Q: What does PBEsol give for MgLu₂Ga [No. 225] (cell parameters taken from MgLu₂Al)?
A: The calculated bandgap energy is 0.00 eV.

Q: What does HSE06 give for a two-dimensional crystal of Hf₂Zr₂S₃Se₅?
A: The calculated bandgap energy is 1.26 eV.

Q: What does r2SCAN give for Sc₂GaN₃ [No. 139] (-3.6% axial strain in the [001] direction)?
A: The calculated bandgap energy is 0.80 eV.

Q: What does GW (G₀W₀@LDA) give for CaTiO₃ [No. 221] (cell parameters taken from PbTiO₃)?
A: The calculated bandgap energy is 3.28 eV.
In experiments on unstrained CaTiO3 (Pnma), the band gap is 3.2 eV (powder, 295 K, UV-vis absorption).

Q: What does PBE0@PBE give for Mg₃ZnTe₄ [No. 215] (biaxial ε∥ = +1%, (111) plane)?
A: The calculated bandgap energy is 3.17 eV.

Q: What does HSE06@PBE give for GeSiO₄ [No. 113] (+1% axial strain in the [001] direction)?
A: The calculated bandgap energy is 4.84 eV.

Task: estimate the revPBE+D3(BJ) result for InAl₂N₂As [No. 156].
Answer: calculated bandgap energy 0.00 eV

Q: What does PBEsol give for Ga₄PAs₃ [No. 38]?
A: The calculated bandgap energy is 0.70 eV.
As measured, Ga4PAs3 (alloy, F-43m) has a band gap of 1.72 eV (film, photoluminescence).

Task: estimate the GW (G₀W₀@PBEsol) result for LaTaO4 [P-4m2].
Answer: calculated bandgap energy 3.29 eV

Q: What does GW (G₀W₀@PBE) give for Ga₂AsCl [No. 31] (biaxial ε∥ = +2%, (001) plane)?
A: The calculated bandgap energy is 1.26 eV.

Q: What does PBE give for HgZnTe₂ [No. 115] (remark: doubtful: the gap is so narrow that the bands may be crossed or inverted)?
A: The calculated bandgap energy is 0.04 eV.

Task: estimate the HSE06@PBE result for HfZrO₄ [No. 65] (pressurized to 4 GPa).
Answer: calculated bandgap energy 5.71 eV

Task: estimate the LDA+U result for MoVP2Br2 [P-6m2].
Answer: calculated bandgap energy 0.00 eV

Task: estimate the r2SCAN+rVV10 result for Ge₂SSe [No. 31].
Answer: calculated bandgap energy 1.19 eV
In experiments on Ge2SSe (alloy, Pnma), the band gap is 1.38 eV (polarised absorption and photoreflectance).

Q: What does r2SCAN give for PbMgS₂ [No. 160] (cell parameters taken from PbCdS₂)?
A: The calculated bandgap energy is 1.37 eV.

Task: estimate the SCAN result for In₆Sn [No. 12] (+1.5% biaxial strain parallel to (001), zero out-of-plane strain).
Answer: calculated bandgap energy 0.00 eV

Q: What does HSEsol give for a sheet of ZrS2?
A: The calculated bandgap energy is 1.95 eV.

Task: estimate the r2SCAN+rVV10 result for orthorhombic SiSe₂ [No. 72] (biaxial ε∥ = -0.5%, (100) plane).
Answer: calculated bandgap energy 2.01 eV
Measurements on unstrained SiSe2 (phase not stated) find a band gap of 2.4 eV.

Task: estimate the PBE result for Ta3Nb3Pb2 [R32] (+2.4% biaxial strain in the (0001) plane, other dimensions held).
Answer: calculated bandgap energy 0.00 eV

Q: What does revPBE give for Au₂AlSn [No. 187]?
A: The calculated bandgap energy is 0.00 eV.

Task: estimate the PBE0@PBE result for CaF₂ [No. 225] (biaxial ε∥ = -1%, (001) plane).
Answer: calculated bandgap energy 10.34 eV
In the lab, unstrained CaF2 (Fm-3m) shows a band gap of 12.6 eV.

Task: estimate the r2SCAN result for InBi [No. 71] (+1% axial strain in the [100] direction).
Answer: calculated bandgap energy 0.00 eV

Q: What does PBEsol give for Sn3GeO8 [Immm] (+1.5% biaxial strain in the (100) plane)?
A: The calculated bandgap energy is 0.78 eV.

Q: What does LDA give for MgCdNF [P3m1] (at 3 GPa)?
A: The calculated bandgap energy is 0.00 eV.